## GaIn4P2As3 [R3m]
DFT (r2SCAN) results
harmonic average of the effective mass of holes over crystal directions: 0.089 m_e

## Cs2Li2RhO4 [Immm, #71]
DFT (PBEsol) results
ρ: 5.265 g/cm^3
average nearest-neighbor distance ⟨dNN⟩: 2.149 Å
lattice parameter along the a axis: 3.487 Å
lattice constant b: 6.134 Å
cell length c: 13.17 Å
⟨dNN⟩ (Cs site, 8-fold coordination): 3.133 Å

## Bi3GaS3Te3 [Pm, #6], +1.2% biaxial strain parallel to (001)
evGW0@r²SCAN results
computed direct band gap: 1.288 eV
median of the optical transition energies: 3.595 eV

## Fe2NiPd [P4/nmm, #129]
hybrid DFT (HSE06) results
remark: doubtful: it includes the strain energy of another functional's geometry
ΔHf: -0.2 eV atom⁻¹

## In6P4AsSb [P3m1, #156]
PET-OMat-S (machine-learned potential) results
ΔHf: -0.2 eV atom⁻¹

## Hf5ZrS3 [R3]
DFT (LDA) results
electronic density of states near the Fermi level (within about 0.2 eV): 0.304 states/eV per atom

## PtPdHgIn [Pmmm, #47]
DFT (r2SCAN) results
electronic density of states near the Fermi level (within about 0.2 eV): 0.412 states/eV per atom
Fermi velocity averaged over the Fermi surface: 7.223 10⁵ m/s

## Ca3ZnO [Pm-3m, #221]
AM05 results
mean atomic volume: 22 A^3/atom

## PdPtB [P2/m, #10], +2.25% biaxial strain parallel to (001)
PET-OMat-S (machine-learned potential) results
mean atomic volume: 13 A^3/atom

## Cd4SSeTe2 [P-4m2, #115]
DFT (PBEsol) results
K0: 48 GPa

## Lu3Ru2Zn4 [C2/m, #12]
DFT (PBEsol) results
remark: without LO-TO splitting
top zone-centre optical mode: 211 cm^-1

## MoAu8 [I4/mmm, #139]
DFT (PBEsol) results
electronic density of states near the Fermi level (within about 0.2 eV): 0.762 states/eV per atom
spin polarisation near the Fermi level: 5.76 %
VRH shear modulus G: 20.95 GPa
polycrystalline Young's modulus (Hill): 60.42 GPa
single-crystal elastic constant C11: 198.6 GPa
single-crystal elastic constant C12: 152.2 GPa

## Cu2MgSiSSe3 [Cm, #8]
PET-OMat-S (machine-learned potential) results
VRH shear modulus G: 25.79 GPa
polycrystalline Young's modulus (Hill): 68.16 GPa
VRH Poisson's ratio: 0.322
isotropic aggregate VP: 4.760 km/s
transverse sound velocity vt of the polycrystalline aggregate: 2.441 km/s
Debye temperature from elastic constants: 292.7 K

## Ba2SnO2S2 [P21/m, #11]
HSEsol results
strong-absorption onset (α = 10 μm⁻¹): 4.285 eV
reflectance R at λ = 589 nm: 13.45 %
n at 589 nm: 2.158
optical extinction coefficient at a wavelength of 589 nm: 0.000
n at 193 nm: 2.559
optical extinction coefficient at a wavelength of 193 nm: 1.232

## Sc2VPO8 [I-4m2, #119], at 3 gigapascals
DD-r²SCANH results
computed direct band gap: 5.370 eV
measured: ScV0.5P0.5O4 (alloy, I41/amd) at ambient pressure: band gap 3.46 eV (295 K, diffuse reflectance)

## Co5In2Ni [R3m, #160], -2% biaxial strain parallel to (10-10)
PBEsol+DMFT results
maximum long-time d-shell magnetic moment in the paramagnetic phase: 1.200 μB
largest equal-time local magnetic moment of any d shell: 1.739 μB
effective mass enhancement: 2.703

## Lu4Pd5In [P4/mmm, #123]
hybrid DFT (HSE06) results
electronic density of states near the Fermi level (within about 0.2 eV): 0.484 states/eV per atom

## Ta3Nb [Cmcm, #63]
PBEsol+DMFT results
maximum long-time d-shell magnetic moment in the paramagnetic phase: 0.115 μB
largest equal-time local magnetic moment of any d shell: 1.731 μB
effective mass enhancement: 1.028

## MgHg2Te3 [P-3m1, #164]
PET-OMAD-S (machine-learned potential) results
VRH shear modulus G: 11.55 GPa
polycrystalline Young's modulus (Hill): 32.06 GPa
single-crystal elastic constant C11: 65.20 GPa
single-crystal elastic constant C12: 37.65 GPa
single-crystal elastic constant C13: 39.97 GPa
single-crystal elastic constant C33: 63.62 GPa

## Hf4ZrRh [P4/mmm, #123], +0.5% [001] uniaxial strain
DFT (LDA) results
reflectance R at λ = 589 nm: 55.64 %
n at 589 nm: 3.292
optical extinction coefficient at a wavelength of 589 nm: 3.356
n at 193 nm: 1.198
optical extinction coefficient at a wavelength of 193 nm: 2.282

## VNi5 [C2/m, #12], keeping the TiNi5 lattice
HSEsol results
electronic density of states near the Fermi level (within about 0.2 eV): 0.510 states/eV per atom

## NbMo8 [I4/mmm, #139]
DFT (r2SCAN) results
lattice parameter along the a axis: 9.498 Å
cell length c: 3.166 Å
ρ: 10.01 g/cm^3
average nearest-neighbor distance ⟨dNN⟩: 2.716 Å
shortest Mo–neighbor distance in the first coordination shell: 2.692 Å
longest Mo–neighbour distance in the first coordination sphere: 2.767 Å

## LaYO3 [R3, #146]
DFT (r2SCAN) results
ΔHf: -3.8 eV atom⁻¹

## Cs2HfF4Cl2 [C2/m, #12]
DFT (PBEsol) results
lattice parameter along the a axis: 12.66 Å
lattice constant b: 6.478 Å
cell length c: 5.415 Å
ρ: 4.430 g/cm^3
average nearest-neighbor distance ⟨dNN⟩: 2.331 Å
angle between the a and c axes of the conventional cell: 93.48 °

## BaCaZn2 [R3m, #160]
HISS results
mean atomic volume: 35 A^3/atom

## CaAl2P2 [P63/mmc, #194]
DFT (PBEsol) results
remark: without LO-TO splitting
top zone-centre optical mode: 440 cm^-1

## HfNi2Si2 [I4/mmm, #139]
hybrid DFT (HSE06) results
electronic density of states near the Fermi level (within about 0.2 eV): 0.320 states/eV per atom

## HfZrTi2Pd4Cu4Ga4 [I-42m, #121]
DFT (PBEsol) results
computed electronic band gap: 0.0 eV

## CsScH2P2O8 [P21/c, #14], +4.5% [100] uniaxial strain
TASK results
computed direct band gap: 6.194 eV

## CB4Cl6O [R3m]
rMS-RPBEl results
remark: doubtful
harmonic average of the effective mass of holes over crystal directions: 4.869 m_e

## NpNi2Ge2 [P4/mmm, #123], +1% [001] uniaxial strain
DFT (r2SCAN) results
magnetic moment per atom: 0.0 μB per atom

## double perovskite Sr2CoOsO6 [I4/m, #87]
DFT (PBEsol) results
electronic density of states near the Fermi level (within about 0.2 eV): 0.824 states/eV per atom
spin polarisation near the Fermi level: 18.52 %
VRH shear modulus G: 30.65 GPa
polycrystalline Young's modulus (Hill): 86.40 GPa
single-crystal elastic constant C11: 237.2 GPa
single-crystal elastic constant C12: 87.78 GPa